First-principles data

When KRu4Sb9Te3 (R3) (temperature: 300, grain: 50) is calculated with Boltzmann equation in PET-MAD, on a structure that the potential relaxed and DFT didn't, the off-diagonal share of the lattice thermal conductivity at room temperature in an MLIP-based BTE calculation is 2.66 %, the MLIP-BTE ratio of four-phonon to total scattering for heat-conducting modes at room temperature is 4.5 %, the Λ at κ_cum/κ_L = 0.5 (MLP-based phonon BTE, 300 K) is 91.2 nm, the aa component of the lattice thermal conductivity tensor at room temperature (phonon Boltzmann equation, ML interatomic potential) is 6.92 W/mK, the κ_lat along the b axis at room temperature from the phonon Boltzmann equation with a machine-learned potential is 6.92 W/mK and the c-axis phonon thermal conductivity κ_ph at room temperature (Boltzmann transport equation, MLFF) is 7.67 W/mK.
We ran Boltzmann equation in PET-MAD, on a structure that the potential relaxed and DFT didn't on Ag2HgSiTe4 (Pmn21) (temperature: 300) and found that its off-diagonal share of the lattice thermal conductivity at room temperature in an MLIP-based BTE calculation is 13.00 %, its MLIP-BTE ratio of four-phonon to total scattering for heat-conducting modes at room temperature is 21.0 %, its Λ at κ_cum/κ_L = 0.5 (MLP-based phonon BTE, 300 K) is 58.7 nm, its aa component of the lattice thermal conductivity tensor at room temperature (phonon Boltzmann equation, ML interatomic potential) is 0.71 W/mK, its κ_lat along the b axis at room temperature from the phonon Boltzmann equation with a machine-learned potential is 0.56 W/mK and its c-axis phonon thermal conductivity κ_ph at room temperature (Boltzmann transport equation, MLFF) is 0.76 W/mK.
When Cs2Hg2ZnGeTe6 (C2/c) (temperature: 300) is calculated with Boltzmann equation in PET-MAD, on a structure that the potential relaxed and DFT didn't, the off-diagonal share of the lattice thermal conductivity at room temperature in an MLIP-based BTE calculation is 35.00 %, the MLIP-BTE ratio of four-phonon to total scattering for heat-conducting modes at room temperature is 12.0 %, the Λ at κ_cum/κ_L = 0.5 (MLP-based phonon BTE, 300 K) is 26.5 nm, the aa component of the lattice thermal conductivity tensor at room temperature (phonon Boltzmann equation, ML interatomic potential) is 0.34 W/mK, the κ_lat along the b axis at room temperature from the phonon Boltzmann equation with a machine-learned potential is 0.32 W/mK and the c-axis phonon thermal conductivity κ_ph at room temperature (Boltzmann transport equation, MLFF) is 0.22 W/mK.
When aluminum antimonate (Cmmm) (temperature: 300) is calculated with Boltzmann equation in PET-MAD, on a structure that the potential relaxed and DFT didn't, the off-diagonal share of the lattice thermal conductivity at room temperature in an MLIP-based BTE calculation is 0.63 %, the MLIP-BTE ratio of four-phonon to total scattering for heat-conducting modes at room temperature is 2.6 %, the Λ at κ_cum/κ_L = 0.5 (MLP-based phonon BTE, 300 K) is 64.8 nm, the aa component of the lattice thermal conductivity tensor at room temperature (phonon Boltzmann equation, ML interatomic potential) is 45.07 W/mK, the κ_lat along the b axis at room temperature from the phonon Boltzmann equation with a machine-learned potential is 25.99 W/mK and the c-axis phonon thermal conductivity κ_ph at room temperature (Boltzmann transport equation, MLFF) is 53.31 W/mK.
When aluminum tantalate (C2/m) (temperature: 300) is calculated with Boltzmann equation in PET-MAD, on a structure that the potential relaxed and DFT didn't, the off-diagonal share of the lattice thermal conductivity at room temperature in an MLIP-based BTE calculation is 2.02 %, the MLIP-BTE ratio of four-phonon to total scattering for heat-conducting modes at room temperature is 3.2 %, the Λ at κ_cum/κ_L = 0.5 (MLP-based phonon BTE, 300 K) is 67.6 nm, the aa component of the lattice thermal conductivity tensor at room temperature (phonon Boltzmann equation, ML interatomic potential) is 12.98 W/mK, the κ_lat along the b axis at room temperature from the phonon Boltzmann equation with a machine-learned potential is 21.44 W/mK and the c-axis phonon thermal conductivity κ_ph at room temperature (Boltzmann transport equation, MLFF) is 13.47 W/mK. Experiment gives AlTaO4 (C2/m) a thermal conductivity of 3.9 W/(m K) (polycrystal, 94.5% dense, 298 K, laser flash with DSC heat capacity).
We ran Boltzmann equation in PET-MAD, on a structure that the potential relaxed and DFT didn't on K2Ba4Sn7Sb2O24 (P-1) (temperature: 300) and found that its off-diagonal share of the lattice thermal conductivity at room temperature in an MLIP-based BTE calculation is 8.99 %, its MLIP-BTE ratio of four-phonon to total scattering for heat-conducting modes at room temperature is 3.5 %, its Λ at κ_cum/κ_L = 0.5 (MLP-based phonon BTE, 300 K) is 31.3 nm, its aa component of the lattice thermal conductivity tensor at room temperature (phonon Boltzmann equation, ML interatomic potential) is 1.85 W/mK, its κ_lat along the b axis at room temperature from the phonon Boltzmann equation with a machine-learned potential is 3.41 W/mK and its c-axis phonon thermal conductivity κ_ph at room temperature (Boltzmann transport equation, MLFF) is 4.81 W/mK.
When AcTaO4 (Cmc21) (temperature: 300) is calculated with Boltzmann equation in PET-MAD, on a structure that the potential relaxed and DFT didn't, the off-diagonal share of the lattice thermal conductivity at room temperature in an MLIP-based BTE calculation is 17.78 %, the MLIP-BTE ratio of four-phonon to total scattering for heat-conducting modes at room temperature is 6.9 %, the Λ at κ_cum/κ_L = 0.5 (MLP-based phonon BTE, 300 K) is 4.2 nm, the aa component of the lattice thermal conductivity tensor at room temperature (phonon Boltzmann equation, ML interatomic potential) is 3.88 W/mK, the κ_lat along the b axis at room temperature from the phonon Boltzmann equation with a machine-learned potential is 1.08 W/mK and the c-axis phonon thermal conductivity κ_ph at room temperature (Boltzmann transport equation, MLFF) is 1.96 W/mK.
We ran Boltzmann equation in PET-MAD, on a structure that the potential relaxed and DFT didn't on InGeP (P3m1) (temperature: 300) and found that its off-diagonal share of the lattice thermal conductivity at room temperature in an MLIP-based BTE calculation is 0.00 %, its MLIP-BTE ratio of four-phonon to total scattering for heat-conducting modes at room temperature is 15.0 %, its Λ at κ_cum/κ_L = 0.5 (MLP-based phonon BTE, 300 K) is 279.2 nm, its aa component of the lattice thermal conductivity tensor at room temperature (phonon Boltzmann equation, ML interatomic potential) is 31.37 W/mK, its κ_lat along the b axis at room temperature from the phonon Boltzmann equation with a machine-learned potential is 31.37 W/mK and its c-axis phonon thermal conductivity κ_ph at room temperature (Boltzmann transport equation, MLFF) is 29.37 W/mK.
We ran Boltzmann equation in PET-MAD, on a structure that the potential relaxed and DFT didn't on calcite-type aluminum orthoborate (temperature: 300) and found that its off-diagonal share of the lattice thermal conductivity at room temperature in an MLIP-based BTE calculation is 1.27 %, its MLIP-BTE ratio of four-phonon to total scattering for heat-conducting modes at room temperature is 3.6 %, its Λ at κ_cum/κ_L = 0.5 (MLP-based phonon BTE, 300 K) is 36.2 nm, its aa component of the lattice thermal conductivity tensor at room temperature (phonon Boltzmann equation, ML interatomic potential) is 40.89 W/mK, its κ_lat along the b axis at room temperature from the phonon Boltzmann equation with a machine-learned potential is 40.89 W/mK and its c-axis phonon thermal conductivity κ_ph at room temperature (Boltzmann transport equation, MLFF) is 39.71 W/mK.
We ran Boltzmann equation in PET-MAD, on a structure that the potential relaxed and DFT didn't on Bi2MgO6 (P42/mnm) (temperature: 300, grain: 50) and found that its off-diagonal share of the lattice thermal conductivity at room temperature in an MLIP-based BTE calculation is 1.82 %, its MLIP-BTE ratio of four-phonon to total scattering for heat-conducting modes at room temperature is 5.9 %, its Λ at κ_cum/κ_L = 0.5 (MLP-based phonon BTE, 300 K) is 76.8 nm, its aa component of the lattice thermal conductivity tensor at room temperature (phonon Boltzmann equation, ML interatomic potential) is 13.68 W/mK, its κ_lat along the b axis at room temperature from the phonon Boltzmann equation with a machine-learned potential is 13.68 W/mK and its c-axis phonon thermal conductivity κ_ph at room temperature (Boltzmann transport equation, MLFF) is 12.21 W/mK.
We ran Boltzmann equation in PET-MAD, on a structure that the potential relaxed and DFT didn't on Y2Si3O3N4 (P-421m) (temperature: 300) and found that its off-diagonal share of the lattice thermal conductivity at room temperature in an MLIP-based BTE calculation is 18.49 %, its MLIP-BTE ratio of four-phonon to total scattering for heat-conducting modes at room temperature is 7.5 %, its Λ at κ_cum/κ_L = 0.5 (MLP-based phonon BTE, 300 K) is 35.2 nm, its aa component of the lattice thermal conductivity tensor at room temperature (phonon Boltzmann equation, ML interatomic potential) is 4.15 W/mK, its κ_lat along the b axis at room temperature from the phonon Boltzmann equation with a machine-learned potential is 4.15 W/mK and its c-axis phonon thermal conductivity κ_ph at room temperature (Boltzmann transport equation, MLFF) is 3.06 W/mK.
When Li2HgSiTe4 (I-42m) (temperature: 300) is calculated with Boltzmann equation in PET-MAD, on a structure that the potential relaxed and DFT didn't, the off-diagonal share of the lattice thermal conductivity at room temperature in an MLIP-based BTE calculation is 2.93 %, the MLIP-BTE ratio of four-phonon to total scattering for heat-conducting modes at room temperature is 16.6 %, the Λ at κ_cum/κ_L = 0.5 (MLP-based phonon BTE, 300 K) is 66.5 nm, the aa component of the lattice thermal conductivity tensor at room temperature (phonon Boltzmann equation, ML interatomic potential) is 2.37 W/mK, the κ_lat along the b axis at room temperature from the phonon Boltzmann equation with a machine-learned potential is 2.37 W/mK and the c-axis phonon thermal conductivity κ_ph at room temperature (Boltzmann transport equation, MLFF) is 1.78 W/mK.